DFT results

vdW-DF predicts that a sheet of SnPtS4 in C2/m (1 layer) has an ionization energy of 6.39 eV.

DFT (r2SCAN) gives the (100) surface of ZrO2 in Pca21 (13.3 Å film) an ionization energy of 7.54 eV.

optB86b-vdW predicts that a sheet of WMo3SSe7 in Cm (2 layers) (remark: doubtful) has an ionization energy of 5.38 eV.

PBE0@PBE predicts that a sheet of 24H-CdI2 in P3m1 (1 layer) has an ionization energy of 7.32 eV.

DFT (LDA) gives a sheet of BiSbSTe2 in C2/m (2 layers) an ionization energy of 5.16 eV.

HSE06@PBE predicts that a thin film exposing the (100) face of hafnium dioxide (around 8 angstroms thick, outermost oxygen swapped out for sulfur) has an ionization energy of 7.22 eV.

DFT (PBEsol) predicts that a free-standing 2D crystal of ordered W₀.₅Mo₀.₅Se₂ in Pmmn (1 ML) has an ionization energy of 5.19 eV.

HSE06@PBE gives ordered ZnS₀.₅Se₀.₅(11-20) surface in R3m (d_slab = 5.8 Å) an ionization energy of 6.54 eV.

hybrid DFT (HSE06) predicts that the (11-20) surface of MgGeN2 in P3m1 (11.2 Å film) has an ionization energy of 5.53 eV.

DFT (LDA) predicts that a free-standing 2D crystal of ordered Sc₂Se₀.₅S₂.₅ (remark: doubtful) has an ionization energy of 6.80 eV.

rev-vdW-DF2 predicts that a sheet of As2Se3 in C2/m (4 layers) has an ionization energy of 5.21 eV.

r2SCAN+D3(BJ) predicts that the (110) surface of ZnTe in F-43m (6.4 Å film) has an ionization energy of 5.41 eV. In experiments on the (110) surface of ZnTe (F-43m), the ionisation energy is 5.76 eV ((110) face).

DFT (PBE) gives Al₃P₂As(11-20) surface in P3m1 (d_slab = 9.9 Å) an ionization energy of 5.55 eV.

DFT (PBEsol) gives the (110) face of orthorhombic tridymite (silicon dioxide) in C222₁ (d_slab = 13.1 Å) an ionization energy of 6.97 eV. Experiment gives SiO2 (amorphous) an ionisation energy of 9.4 eV.

rev-vdW-DF2 predicts that the (11-20) surface of rhombohedral Al4C3 in R-3m (6.7 Å film) has an ionization energy of 4.96 eV.

HSE06@PBE predicts that SnGeSiN₄(010) surface in P2₁/m (d_slab = 7.8 Å) has an ionization energy of 6.43 eV.

DFT (r2SCAN) predicts that a sheet of PbI2 has an ionization energy of 6.57 eV.

PBEsol0 predicts that ordered Cd₀.₅Zn₀.₅O(11-20) surface in P3m1 (d_slab = 6.7 Å) has an ionization energy of 7.15 eV.

DFT (r2SCAN) predicts that InAl₂P₃(100) surface in Imm2 (d_slab = 7.9 Å) has an ionization energy of 5.87 eV.

DFT (r2SCAN) predicts that PbSn₄Se₅(110) surface in I4/mmm (d_slab = 9.0 Å) has an ionization energy of 4.20 eV.

HSE06@PBE gives a free-standing 2D crystal of ordered W₀.₅Mo₀.₅SSe in Cm (2 layers thick) (remark: doubtful) an ionization energy of 5.32 eV.

revTPSS predicts that the (100) surface of Al2AsSb in P-4m2 (19.1 Å film) has an ionization energy of 4.95 eV.

RPBE predicts that a thin film exposing the (100) face of aluminium oxide (film thickness ~12 Å) has an ionization energy of 6.77 eV.

HSE06@PBE predicts that GaAl₂As₃(010) surface in Imm2 (d_slab = 12.1 Å) has an ionization energy of 5.55 eV.

r2SCAN+SOC gives a free-standing 2D crystal of ordered In₀.₅Ga₀.₅Se in R3m (4 layers thick) (remark: doubtful) an ionization energy of 5.05 eV.

DFT (PBE) gives ordered InP₀.₅Sb₀.₅(11-20) surface in R3m (d_slab = 8.8 Å) an ionization energy of 4.83 eV.

DFT (PBEsol) gives tantalum(V) oxide(010) surface in Cmmm (d_slab = 13.0 Å) an ionization energy of 5.64 eV.

rSCAN gives PbCl2-type barium chloride(010) surface (d_slab = 9.3 Å) an ionization energy of 7.03 eV.

DFT (PBE) gives the (11-20) surface of Sn2SeTe in R-3m (4.3 Å film) an ionization energy of 4.68 eV.

HSE06@PBE gives ordered Ga₀.₅Al₀.₅Sb(11-20) surface in R3m (d_slab = 13.0 Å) an ionization energy of 4.92 eV.

HSE06@PBE predicts that 4H-silicon carbide(10-10) surface in P6₃mc (8.0 Å layer with hydrogen surface passivation) has an ionization energy of 5.65 eV.

r2SCAN+rVV10 predicts that a thin film exposing the (11-20) face of Ga₂NAs (approximately 7 Å thick, indexed in the unit cell of the ordered structure) has an ionization energy of 5.16 eV.